First-principles data

MACE-MPA-0 (machine-learned potential) predicts that Ni6CuAgAl8 (Cmmm) has a bulk modulus B0 of 153 GPa. RPBE+D3 gives B1 lithium chloride an average volume per atom of 17.1 Å³/atom. In experiments on LiCl (Fm-3m), the volume is 17.00 Å³/atom (diffraction).